Computed values

Within r2SCAN+U, a (011) slab of norbergite-type Fe3BO6 (on: anion) is found to have an adsorption energy of atomic hydrogen on a surface anion of -1.82 eV.

Experimentally, In2 S3 (I41/amd) has a formation enthalpy of -360 kJ/mol, or -0.74 eV/atom (298 K, thermochemical tables). In2 S3 [#166] was studied in r2SCAN+rVV10, where its formation enthalpy equals -0.74 eV atom⁻¹.

Co4 Pd3 [#166] was studied in DFT-r2SCAN, where its surface energy γ of the lowest-energy face in its most stable termination equals 1.14 J m-2 and its work function ϕ of the energetically favoured termination of the easiest-to-form crystal face equals 4.64 eV.

Within DFT-r2SCAN, Dy1 In1 Mg1 [#189] is found to have a shear modulus of 45 GPa and a Young's modulus of 108 GPa.

Dy3 Nd1 [#194] was studied in r2SCAN+rVV10, where its compression modulus equals 40 GPa.

Within DFT-r2SCAN, ordered Hf0.5Ti0.5Ru [#225] is found to have an average volume per atom of 15.7 Å³/atom.

F6 K2 Th1 [#189] was studied in r2SCAN+rVV10, where its average volume per atom equals 15.5 Å³/atom.

Within a hydrogen-like model (on r2SCAN+rVV10's band mass), a beryllium atom occupying a scandium lattice site in Ge1 Sc2 Te4 [#12] (remark: a hydrogen-like estimate) is found to have a depth ΔE of the deepest defect level from the closer of Ec and Ev of 0.00 eV and an EA − EV for Be of 0.00 eV.